First-principles data

1. Ni2AuAg in Pmm2: EAM (force field) mean atomic volume 14.4 Å³/atom
2. thorium antimonide (ThSb2) in P4/nmm, biaxially strained by -0.75% in the (110) plane: PET-OMat-S (machine-learned potential) mean atomic volume 29.5 Å³/atom; vs measured: unstrained ThSb2 (P4/nmm): volume = 28.97 Å³/atom (diffraction)
3. tin fluoride (SnF2) in P42/mnm: PET-OMat-S (machine-learned potential) mean atomic volume 19.8 Å³/atom; vs measured: SnF2 (P212121): volume = 18.11 Å³/atom (diffraction)
4. ordered SrHf0.5Zr0.5O3 in P4/mcc: PBEsol mean atomic volume 13.6 Å³/atom
5. Ru-Cu-Al compound RuCuAl4 in Cmmm, biaxially strained by -1.5% in the (100) plane: SevenNet-l3i5 (machine-learned potential) mean atomic volume 13.9 Å³/atom
6. SnSb2O6 in R3: r2SCAN+rVV10 mean atomic volume 14.5 Å³/atom
7. MnBi2Te4 in R-3m, -4.5% uniaxial strain along [11-20]: PET-OMat-S+D3(BJ) (machine-learned potential) mean atomic volume 30.1 Å³/atom; vs measured: unstrained MnBi2Te4 (R-3m): volume = 31.69 Å³/atom (diffraction)
8. ordered In0.25Ga0.75Se0.75S0.25 in P3m1, +4.5% axial strain in the [1-100] direction: r2SCAN+rVV10 mean atomic volume 25.4 Å³/atom
9. ordered GaP0.5As0.5 in Cm, biaxially strained by +3% in the (001) plane: PBE mean atomic volume 23.1 Å³/atom
10. Ti-Ag compound TiAg in P4/nmm: PBEsol mean atomic volume 16.4 Å³/atom; vs measured: TiAg (P4/mmm): volume = 17.17 Å³/atom (diffraction)
11. indium gallium aluminum phosphide (InGa4AlP6) in Cm: PBEsol mean atomic volume 21.0 Å³/atom
12. Ag-Cu-Sn compound Ag5CuSn2 in Pm: PBE+D3 mean atomic volume 18.1 Å³/atom
13. GeC3 in Imm2: r2SCAN+rVV10 mean atomic volume 8.7 Å³/atom
14. PbSi4C5 in R3m, +1% axial strain in the [0001] direction: PBE+D3 mean atomic volume 12.0 Å³/atom
15. lead sulfide (PbS2) in I4/mcm, biaxially strained by -1% in the (100) plane: PBEsol mean atomic volume 22.7 Å³/atom
16. Au2O3 in Fdd2: PBE mean atomic volume 14.0 Å³/atom; vs measured: volume = 12.95 Å³/atom (diffraction)